## Si₂BP in Cc, monoclinic
r2SCAN+rVV10 results
shear modulus: 104 GPa
Young's modulus: 244 GPa

## K4Hf5O12 in P-3m1
DFT (r2SCAN) results
bulk modulus: 147 GPa

## Na₂SnBr₄ in Cmmm, orthorhombic
r2SCAN+rVV10 results
density: 3.85 g/cm³
energy above competing phases: 26 meV/atom
cohesive energy: 3.03 eV/atom

## Ruddlesden-Popper strontium orthostannate in I4/mmm, tetragonal
hybrid DFT (HSE06) results
calculated least direct gap: 4.96 eV
density: 5.75 g/cm³
energy above competing phases: 9 meV/atom
experimental value: Sr2SnO4 (Cmce): optical gap = 4.6 eV (roughly, at an unstated temperature, by optical absorption)

## Fe₅Si in P-3m1, trigonal
DFT (r2SCAN) results
bulk modulus: 175 GPa

## AgNiCo₃O₈ in R-3m, rhombohedral
DFT (r2SCAN) results
density: 5.26 g/cm³
energy above competing phases: 35 meV/atom
cohesive energy: 4.41 eV/atom

## ScAlCO in P6₃mc, hexagonal
AFQMC on cohesion (with the RPA's size correction) results
cohesive energy by AFQMC: 6.38 eV per atom
share of the cohesive energy that comes from correlation: 31 %

## Ba₂V₃O₉ in P2₁, monoclinic
r2SCAN+U results
largest atomic moment: 0.72 μB
magnetisation: 0.00 T
lead of parallel spins over the best other order: -2.4 meV per magnetic atom

## 12R-Rb₂LiFeF₆ in R-3m, rhombohedral
r2SCAN+U results
shear modulus: 25 GPa
Young's modulus: 64 GPa

## SrCu₆As₄ in P-6m2, hexagonal
DFT (r2SCAN) results
formation energy: -0.16 eV per atom

## MnP-type nickel monosilicide
DFT (r2SCAN) results
net magnetic moment: 0.00 μB per atom

## ZrIrBi in F-43m
DFT (r2SCAN) results
shear modulus: 63 GPa
Young's modulus: 165 GPa